Computed values

Cs4WS5 (P21/m), start: HSE06
functional: derived from G0W0 from HSE06
G0W0 correction to the HSE06 band gap: 1.11 eV

Mg3MoN4 (P-1)
functional: HSE06
computed band gap: 2.05 eV

SnTa4WO14 (Cc), no spin
functional: r2SCAN+rVV10
formation enthalpy: -2.81 eV per atom

Pr2CoO4 (Cmce), double counting: following, kelvin: 600
functional: PBEsol+DMFT at 600 K, paramagnetic
remark: 4f levels left out; 4f moments left out
DMFT band gap in the paramagnetic phase: 1.6 eV
largest screened local moment along one axis from paramagnetic DMFT: 2.81 μB
max. local √⟨m_z²⟩ (DMFT): 2.85 μB

LiZrON (Cmcm)
functional: HSE06
computed band gap: 3.12 eV

MnAlB (C2/m)
functional: r2SCAN
shear modulus: 133 GPa
elastic modulus: 305 GPa

Ti2MnIn (P4/mmm)
functional: r2SCAN
K0: 90 GPa

Sr2InF7 (P21/c)
functional: r2SCAN
density ρ: 5.04 g/cc
cohesive energy per atom: 4.92 eV per atom

BeCr2O4 (Fd-3m), (100) surface
functional: r2SCAN
remark: may be polar
surface energy σ: 2.08 J/m2

Mg3Ti3O8 (C2/m)
functional: r2SCAN+U
shear modulus: 73 GPa
elastic modulus: 189 GPa

Pb3Cu8O16 (P-4)
functional: r2SCAN
density ρ: 7.42 g/cc
cohesive energy per atom: 3.87 eV per atom
D(EF): 0.342 per eV per atom

Nb4V3Mn11 (P-3m1)
functional: r2SCAN
density ρ: 7.46 g/cc
D(EF): 0.86 per eV per atom

Ag4Fe2InAlO8 (C2/m)
functional: r2SCAN
shear modulus: 41 GPa
elastic modulus: 114 GPa

NaFeAlH6 (F-43m)
functional: r2SCAN
net magnetic moment μ: 0.00 μ_B/atom

BaZrSnO5 (Pnma)
functional: r2SCAN
cell volume per atom: 13.8 A^3/atom

TiNi5Ge (I4mm)
functional: r2SCAN
computed band gap: 0.00 eV

NiZrSnO6 (P212121)
functional: r2SCAN+U+rVV10
density ρ: 6.13 g/cc
decomposition energy (negative if stable): 105 meV atom⁻¹

A-site-ordered perovskite BiCu3Fe4O12 (211)
functional: r2SCAN
surface energy σ: 1.10 J/m2

LaAu3O6 (C2/c)
functional: r2SCAN
density ρ: 9.40 g/cc
cohesive energy per atom: 4.26 eV per atom

molybdenum mononitride (P21212), spin-restricted
functional: r2SCAN
formation enthalpy: -0.44 eV per atom
measured: MoN (phase not stated): formation enthalpy = -70 kJ/mol

MgAl2Se4 (Pm)
functional: r2SCAN+rVV10
cell volume per atom: 25.2 A^3/atom

Ba2GaO3 (C2/m)
functional: r2SCAN
density ρ: 5.42 g/cc
decomposition energy (negative if stable): 137 meV atom⁻¹
cohesive energy per atom: 4.98 eV per atom

PdHfO4 (Pca21)
functional: r2SCAN
net magnetic moment μ: 0.00 μ_B/atom

Sr2AuCdSnBi (P3m1)
functional: r2SCAN+rVV10
net magnetic moment μ: 0.00 μ_B/atom

CrRhSbO6 (P42nm)
functional: r2SCAN+U
formation enthalpy: -1.66 eV per atom

hexagonal Fe3Sn (21-30)
functional: r2SCAN
electron work function: 4.27 eV

boric oxide-II
functional: r2SCAN
dE_g/dT near 300 K (fixed lattice, r2SCAN phonons): -0.546 meV/K

HgTa2O6 (Pbcn)
functional: r2SCAN
density ρ: 9.36 g/cc
decomposition energy (negative if stable): 36 meV atom⁻¹
cohesive energy per atom: 6.20 eV per atom

CrRhGe (P-62m)
functional: r2SCAN
shear modulus: 71 GPa
elastic modulus: 186 GPa

Sr3PbTe4 (Pm-3m), start: r²SCAN
functional: GW (G0W0 from r2SCAN)
computed band gap: 2.17 eV

SiAsSe (P2/m)
functional: r2SCAN+rVV10
density ρ: 4.09 g/cc
cohesive energy per atom: 3.78 eV per atom

tetragonal copper(II) chromite (I41/amd)
functional: r2SCAN+U
maximum local magnetic moment: 2.42 μB
magnetisation μ0M: 0.82 T
energy gain of the FM state over the most stable alternative spin configuration: -90 meV per magnetic atom
measured: ordered moment = 2.61 μB (for Cr, the total of its ferrimagnetic and antiferromagnetic components, at 2 K, by neutron diffraction, on a powder), saturation moment per atom = 0.071 μB (tetragonally distorted normal spinel)